{"compound": "CaCuPN", "space_group": "P4/nmm", "method": "DFT (r2SCAN)", "crystal density [g cm⁻³]": 4.330, "mean NN distance [Å]": 1.983, "cell length a [Å]": 3.719, "lattice parameter c [Å]": 8.240, "Cu-site bond length averaged over the 4 nearest neighbours [Å]": 2.296}
{"compound": "Zn4STe3", "space_group": "Amm2", "method": "PET-OMAD-S (machine-learned potential)", "mean κ_lat (T = 300 K) [W/m-K]": 8.300, "average κL at 300 K (isotopically pure) [W/m-K]": 8.587}
{"compound": "Sc2SiTe", "space_group": "R-3m", "system": "under biaxial strain of -1% in the (10-10) plane", "method": "hybrid DFT (HSE06)", "min. optical phonon freq. at Γ (imag. as negative) [cm^-1]": 136.6}
{"compound": "BaLa2O3", "space_group": "P-3m1", "method": "DFT-PBEsol", "DOS within ~0.2 eV of EF [states/eV per atom]": 0.365}
{"compound": "chalcopyrite ZnGeAs2", "space_group": "I-42d", "system": "+2.4% biaxial strain in the (110) plane", "method": "DFT (r2SCAN)", "strain energy [meV atom⁻¹]": 11.88, "direction-averaged in-plane stress σip (positive for tension) [GPa]": 3.406}
{"compound": "NaSrTeI", "space_group": "R3m", "method": "DFT-PBEsol", "min. optical phonon freq. at Γ (imag. as negative) [cm^-1]": 58.04, "average high-frequency dielectric constant": 4.630, "mean κ_lat (T = 300 K) [W/m-K]": 0.908, "κ_lat ⊥ c at 300 K [W/m-K]": 1.081, "phonon thermal conductivity along the c-axis at 300 K [W/m-K]": 0.563, "average κL at 300 K (isotopically pure) [W/m-K]": 0.910}
{"compound": "AgGaSTe", "space_group": "Cc", "method": "evGW@r²SCAN", "calculated band gap [eV]": 1.77}
{"compound": "YTl2InCl6", "space_group": "R3", "method": "hybrid DFT (HSE06)", "elastic stiffness constant C13 [GPa]": 11.62, "elastic stiffness constant C33 [GPa]": 13.54, "elastic stiffness constant C44 [GPa]": 5.35, "ν (Hill average)": 0.377, "longitudinal wave speed cL in a polycrystal [km/s]": 2.249, "transverse wave speed cT in a polycrystalline solid [km/s]": 0.999}
{"compound": "Nb2CSe2", "space_group": "C2/m", "method": "HSE06+D3(BJ)", "DOS within ~0.4 eV of EF [states/eV per atom]": 0.179}
{"compound": "Ag2Cu3", "space_group": "R-3m", "method": "MACE-MPA-0 (machine-learned potential)", "elastic stiffness constant C44 [GPa]": 27.81, "ν (Hill average)": 0.320, "longitudinal wave speed cL in a polycrystal [km/s]": 3.948, "transverse wave speed cT in a polycrystalline solid [km/s]": 2.032, "Debye temperature from elastic constants [K]": 271.0}
{"compound": "Zr4AgGa", "space_group": "I422", "method": "DFT-PBEsol", "electrical resistivity at 300 K [uOhm cm]": 97.2}
{"compound": "In2PSb", "space_group": "C2/m", "method": "DFT-PBEsol", "DOS within ~0.4 eV of EF [states/eV per atom]": 0.447, "highest Γ-point phonon frequency of the simulation cell [cm^-1]": 238.0}
{"compound": "SrBaNH", "space_group": "R3m", "method": "DFT (r2SCAN)", "calculated lowest direct bandgap [eV]": 2.049}
{"compound": "Ba2Sn3O8", "space_group": "C2/m", "system": "under biaxial strain of +0.75% in the (001) plane", "method": "hybrid DFT (HSE06)", "min. optical phonon freq. at Γ (imag. as negative) [cm^-1]": 97.55}
{"compound": "Hf2Ta2C3N", "space_group": "Pmmm", "method": "PET-OMAD-S (machine-learned potential)", "remark": "without LO-TO splitting", "highest optical phonon frequency at Γ [cm^-1]": 688}
{"compound": "La2HfZrN2O4", "space_group": "C2", "method": "DFT-PBEsol", "effective mass of electrons [m_0]": 0.65}
{"compound": "Y2FeNi", "space_group": "P4/mmm", "method": "DFT (r2SCAN)", "net magnetization [μB/atom]": 0.45}
{"compound": "Ag3SbS2TeSe", "space_group": "P1", "method": "TPSSh", "calculated band gap [eV]": 0.53}
{"compound": "strontium superoxide", "space_group": "C2/c", "method": "hybrid DFT (HSE06)", "min. optical phonon freq. at Γ (imag. as negative) [cm^-1]": -245.4}
{"compound": "1T-VS2", "space_group": "P-3m1", "method": "r²SCAN+D3(BJ)", "remark": "without LO-TO splitting", "highest optical phonon frequency at Γ [cm^-1]": 397, "measured": "highest zone-centre phonon 390 cm⁻¹ (powder, 5 K, far-infrared absorption in a CsI pellet)"}
{"compound": "zinc-blende indium(III) phosphide", "space_group": "F-43m", "method": "hybrid DFT (HSE06)", "calculated lowest direct bandgap [eV]": 1.394, "measured": "band gap 1.34 eV (298 K)"}
{"compound": "Ba4Te3S", "space_group": "Pm-3m", "method": "DFT-PBEsol", "highest Γ-point phonon frequency of the simulation cell [cm^-1]": 119.0, "energy of mixing ΔE_mix (reference states: BaTe and BaS, both in space group Fm-3m) [meV atom⁻¹]": 61.00}
{"compound": "Y2Ni2Te", "space_group": "P-6m2", "system": "-1% biaxial strain in the (0001) plane", "method": "DFT-PBEsol", "DOS within ~0.2 eV of EF [states/eV per atom]": 1.160, "strain energy [meV atom⁻¹]": 1.771, "direction-averaged in-plane stress σip (positive for tension) [GPa]": -1.321}
{"compound": "Ga4NAs2Sb", "space_group": "I-42m", "method": "hybrid DFT (HSE06)", "effective mass of electrons [m_0]": 0.07}
{"compound": "CsRb2Ir3S6", "space_group": "Cm", "system": "under biaxial strain of -2% in the (001) plane", "method": "PET-MAD-S 1.6+D3(BJ) (machine-learned potential)", "remark": "without LO-TO splitting", "highest optical phonon frequency at Γ [cm^-1]": 355}
{"compound": "Pb2CrSbO6", "space_group": "C2/m", "method": "PET-OMat-S (machine-learned potential)", "remark": "without LO-TO splitting", "highest optical phonon frequency at Γ [cm^-1]": 711}
{"compound": "Ag3WO3F3", "space_group": "R3", "method": "Hartree-Fock", "remark": "doubtful: it relaxed to a cell whose proportions differ from the given one's by over 8%", "B0 [GPa]": 42}
{"compound": "Ga6AlAsSb6", "space_group": "Imm2", "system": "uniaxial [100] strain of +1%", "method": "SG4", "volume per atom [Å³/atom]": 27.7}
{"compound": "cadmium telluride", "space_group": "P4_2/mnm", "method": "DFT (r2SCAN)", "volume per atom [Å³/atom]": 37.1, "measured": "CdTe (F-43m): volume 34.01 Å³/atom (diffraction)"}
{"compound": "TaTiMn", "space_group": "Imma", "method": "r²SCAN+rVV10", "volume per atom [Å³/atom]": 14.7}
{"compound": "TiNb5Sb2", "space_group": "P-4m2", "method": "hybrid DFT (HSE06)", "enthalpy of formation [eV per atom]": -0.43}
{"compound": "TaHfMo2P4", "space_group": "Amm2", "system": "lattice parameters set to TaNbMo2P4 values", "method": "DFT (r2SCAN)", "calculated band gap [eV]": 0.00}